Computed values

compound & space group & case & theory & volume per atom [Å³/atom] & observed \\
\hline
orthorhombic Mo₃ReS₈ & Imm2, no. 44 & -2.4% uniaxial strain along [100] & LDA & 16 & - \\
Pb2TiHfO6 & Pmm2 & -2% biaxial strain in the (001) plane & PET-OMat-S (machine-learned potential) & 14 & - \\
rhombohedral ordered GeTe₀.₂₅Se₀.₇₅ & R3m, no. 160 & - & PET-OMAD-S (machine-learned potential) & 24 & - \\
Ta2O5 & C2/m & started as C2/m & SevenNet-l3i5 (machine-learned potential) & 19 & Ta2O5 (Pmmm): volume = 12.73 Å³/atom (diffraction) \\
tetragonal HgSnS₂ & P4/mmm, no. 123 & - & PW91 & 23 & - \\
Ta2Nb2As4SbP3 & Cm & -1.5% biaxial strain in the (010) plane & SevenNet-l3i5 (machine-learned potential) & 18 & - \\
Ga3AlP4 & R3m & - & GFN1-xTB (tight binding) & 22 & - \\
WAu & Pm-3m & - & MACE-MPA-0 (machine-learned potential) & 17 & - \\
WGeSi & Cm & - & PBE & 15 & - \\
tetragonal NaFeBr₄ & P4/mmm, no. 123 & - & PBEsol & 33 & - \\
Zn2SeTe & P3m1 & - & r2SCAN+rVV10 & 25 & - \\
monoclinic Pb₃ZrTi₂O₉ & Pm, no. 6 & +3% biaxial strain in the (010) plane & PBEsol & 14 & - \\
hexagonal tungsten disulphide (WS₂) & P6₃/mmc, no. 194 & at 3 GPa & PBE+D3(BJ) & 17 & WS2 (P63/mmc) at ambient pressure: volume = 17.68 Å³/atom (diffraction) \\
monoclinic Y₂GaVO₇ & Cm, no. 8 & -0.75% uniaxial strain along [010] & SevenNet-l3i5 (machine-learned potential) & 15 & - \\
NaTl-type LiCd & Fd3̄m, no. 227 & - & r2SCAN & 19 & - \\
VNb3N4 & R-3m & at 16 GPa & PBE & 10 & - \\
YCrIr3B & P6/mmm & - & PBE & 15 & - \\
orthorhombic PtAgCuAl & Pmmm, no. 47 & at 9 GPa & PBEsol & 14 & - \\
hexagonal HfMoN₂ & P6̄m2, no. 187 & - & PBEsol & 11 & - \\
trigonal SnSSe & P3̄m1, no. 164 & - & r2SCAN+rVV10 & 25 & - \\
cubic zirconium orthosilicate (ZrSiO₄) & F4̄3m, no. 216 & - & PBEsol+U & 23 & ZrSiO4 (I41/amd): volume = 10.90 Å³/atom (diffraction) \\
Sr2MgWO6 & I4/m & +1% uniaxial strain along [001] & SevenNet-l3i5 (machine-learned potential) & 13 & - \\
orthorhombic In₂GaSb₃ & Imm2, no. 44 & - & LDA & 32 & - \\
CdZnSSe & P3m1 & - & PET-OMAD-S (machine-learned potential) & 23 & - \\
monoclinic ordered Ta₀.₂₅Nb₀.₇₅P & C2, no. 5 & +2% uniaxial strain along [100] & LDA & 15 & - \\
monoclinic Cu₄SiCO₆ & C2, no. 5 & at 2 GPa & PBE & 14 & - \\
rhombohedral Y₃InN₄ & R3̄m, no. 166 & -2.4% uniaxial strain along [0001] & LDA & 13 & - \\
trigonal MoSSe & P3̄m1, no. 164 & +3% uniaxial strain along [0001] & LDA & 19 & - \\
rhombohedral Hg₂PF & R3m, no. 160 & - & PBE & 25 & - \\
rhombohedral BiSbSe₃ & R3m, no. 160 & -0.5% uniaxial strain along [11-20] & PBE+D3(BJ) & 27 & - \\
rhombohedral ordered Si₀.₅Ge₀.₂₅Sn₀.₂₅ & R3m, no. 160 & +0.5% uniaxial strain along [0001] & PET-MAD-S 1.6 (machine-learned potential) & 24 & - \\
ScInN2 & P4/mmm & +3% uniaxial strain along [001] & PBE+D3(BJ)-ATM & 12 & - \\